Computed values

compound; space group; case; method; remark; result; experiment
Mg4AsBrCl4; Amm2, #38; -; DFT (PBEsol); -; bulk modulus B_0 32 GPa; -
GaAl4Sb5; Imm2, #44; (100) surface plane, 8.7 Å slab; PBE+D3; doubtful: it includes the strain energy of another functional's geometry; surface energy 0.7 J/m^2; -
GeSb2Se4; R3m; -; DFT-LDA; doubtful: the gap is so narrow that the bands may be inverted; conduction-band effective mass 0.14 m0; -
BaCaHf2O6; I-42m; -; r2SCAN meta-GGA; -; volume 14 Å³/atom; -
γ-Si3N4; Fd-3m, #227; Ge_Si defect (4-fold site), 1 out of 12; DFT (PBE); -; "a 7.829 Å; mean dopant-site bond length (CN = 4) 1.866 Å; relative variation of the volume per atom 1.584 %"; -
L10 MgIn; -; (110) surface plane, 18.3 Å slab; DFT-LDA; doubtful: it includes the strain energy of another functional's geometry; surface energy 0.7 J/m^2; -
cubic BaSnO3; Pm-3m, #221; -; HSE06 hybrid DFT; -; "calculated largest spacing between adjacent energy levels near the Fermi level 2.598 eV; calculated E_gap (HOMO-LUMO) 2.598 eV"; band gap 3.17 eV (cubic perovskite, single crystal, 5 K, optical absorption)
MgMnMo2N4; P-3m1, #164; (11-20) surface plane, 4.3 Å slab; DFT (PBEsol); -; "mean NN distance 1.966 Å; geometric slab thickness excluding atomic radii 2.895 Å; minimum distance between any two atoms 1.901 Å"; -
LiBSe2; P3m1, #156; (11-20) surface plane, 8.8 Å slab; r2SCAN meta-GGA; doubtful: it includes the strain energy of another functional's geometry; surface energy -0.5 J/m^2; -
Sn3S2Se4; R3, #146; -; PBE+D3(BJ); -; "a 6.551 Å; c-axis length 17.84 Å; crystal density 5.529 g/cm^3; mean NN distance 2.654 Å; average interlayer distance d 5.948 Å"; -
SiO2; I-4, #82; (110) surface plane, 18.8 Å slab; HSE06@PBE; -; CBM depth below vacuum 3.8 eV; SiO2 (amorphous): electron affinity 0.9 eV (300 K, approximate)
Zn2Sn3O8; P6_3mc, #186; In_Zn defect (6-fold site), 1 out of 4; DFT (PBEsol); -; energy of substitution 0.0 eV; -